With DFT-HSE06, we obtain for orthorhombic Ta2Zn in No. 69 a calculated VBM–CBM gap of 0.00 eV. Calculations on hexagonal CaAu2 in No. 191 with WC (remark: doubtful) yield a mean carrier speed at the Fermi energy of 8.846 10⁵ m/s. With DFT-PBEsol, we obtain for AlGeTe3 in P21/m a near-Fermi-level density of states (DOS, window half-width ≈ 0.2 eV) of 0.367 states/eV per atom. With vdW-DF-cx, we obtain for WAl2Mo2C5 in R3m a near-Fermi-level density of states (DOS, window half-width ≈ 0.2 eV) of 0.382 states/eV per atom. Calculations on monoclinic ScKS2O8 in No. 12 with DFT-r2SCAN yield a lowest photon energy hν with α ≥ 10 μm⁻¹ of 5.382 eV, an optical reflectivity at a wavelength of 589 nm of 5.850 %, a refractive index n (λ = 589 nm) of 1.638, an absorption index k at 589 nm of 0.000, a refractive index n (λ = 193 nm) of 1.491 and an absorption index k at 193 nm of 0.085. Measurements on ScKS2O8 (phase not stated) find a refractive index of 1.528 (single crystal, at 589 nm, in the basal plane, crystals regarded as uniaxial positive). Calculations on orthorhombic ordered Si2.5Ge0.5C2 in No. 44 with DFT-r2SCAN yield a length of lattice vector a of 3.159 Å, a lattice parameter b of 16.44 Å, a c-axis lattice parameter of 4.592 Å, a density ρ of 3.637 g/cm^3, an average nearest-neighbour interatomic distance of 1.943 Å and a minimum first-shell distance around C of 1.890 Å. Calculations on Ti2MnFeIr2Al2 in P-4m2 (on the lattice of Hf2MnFeIr2Al2) with DFT-PBEsol yield a near-Fermi-level density of states (DOS, window half-width ≈ 0.2 eV) of 0.595 states/eV per atom, a spin polarization around the Fermi energy of -87.05 %, a largest local magnetic moment (spin contribution) of 1.168 μB, an E_MAE (easy axis > 0) of -0.052 meV atom⁻¹, a magnetocrystalline anisotropy energy density (positive for an easy axis) of -0.582 MJ/m³ and an orbital moment m_orb of the most strongly magnetic element of 0.073 μB. Calculations on monoclinic BaSbO3 in No. 12 (ε_[001] = +2.25%, uniaxial) with DFT-HSE06 yield a calculated minimum vertical band gap of 2.683 eV, an elastic strain energy of 3.871 meV atom⁻¹ and a tension-positive uniaxial stress of 3.724 GPa. When unstrained BaSbO3 (breathing-distorted cubic perovskite, Fm-3m) is measured, the smallest direct gap is 2.54 eV (powder, 300 K, diffuse reflectance spectroscopy). With DFT-PBEsol, we obtain for orthorhombic Sr4Au3Sn in No. 25 a volume of 29.8 Å3/atom. Calculations on trigonal Ca3Ga3Sn2VO14 in No. 150 with DD-r2SCANH yield a calculated VBM–CBM gap of 3.96 eV. With TASK, we obtain for tetragonal Os2PO5 in No. 141 (ε_[001] = -1%, uniaxial) a calculated VBM–CBM gap of 0.00 eV. Calculations on tetragonal CdSn3O4 in No. 99 (in the MgSn3O4 lattice) with DFT (LDA) (remark: doubtful: the gap is so narrow that the bands may be inverted) yield a hole conductivity effective mass (directional harmonic mean) of 0.771 m₀. Calculations on CrAsSiO in Pmma with DFT-PBEsol yield a net magnetization of 0.59 μB/atom. With DFT-PBEsol, we obtain for L10 NiFe a net magnetization of 1.57 μB/atom. As measured, Fe0.5Ni0.5 (alloy, Fm-3m) has a saturation moment per atom of 1.69 μB (experimental value quoted from Swartzendruber et al.). Calculations on orthorhombic Ni2CuAl in No. 59 with PET-OMat-S (machine-learned potential) (remark: without LO-TO splitting) yield a highest phonon wavenumber at q = 0 (without LO–TO splitting) of 331 cm^-1. Calculations on hexagonal La2ScFeO6 in No. 187 with DFT-r2SCAN yield a heat of formation of -2.89 eV atom⁻¹.